According to r²SCAN+D4, the (10-10) face of Sr2CaO3 [P-3m1] (6.1 Å thick film) has a CBM depth below vacuum of 1.83 eV.
At the DFT (LDA) level, Y5Cu4Ga [P4/mmm] shows a density of electronic states g(E) within roughly 0.2 eV on either side of the Fermi level of 0.644 states/eV per atom.
At the r²SCAN+rVV10 level, TiVNi2Si4 [I4/mmm] shows a density of electronic states g(E) within roughly 0.4 eV on either side of the Fermi level of 0.572 states/eV per atom.
According to DFT-PBEsol, a (0001) surface slab of Ca4Pt2Pd (ca. 8 Å thick, in the ordered crystal's own setting, outermost Ca sites occupied by Mg) has an electron work function of 3.56 eV.
According to DFT-PBEsol, copper(I) oxide (Cu2O) [Cmcm] has an atomic volume of 12.8 Å3/atom. Experiment gives Cu2O (Pn-3m) a volume of 12.97 Å³/atom (diffraction).
At the MACE-MPA-0 (machine-learned potential) level, RhCo2Ni2Al5 [P4/mmm] shows an incompressibility of 184 GPa.
According to PET-MAD-S 1.6 (machine-learned potential), yttrium incorporated on the rhodium sublattice in L12 TiRh3 (substituted fraction x = 1/24) has a substitution energy E_sub of 1.05 eV.
According to r²SCAN+D3(BJ), Si2OSe3 [C2/m] has a harmonic mean of the directional hole effective masses of 1.724 m0.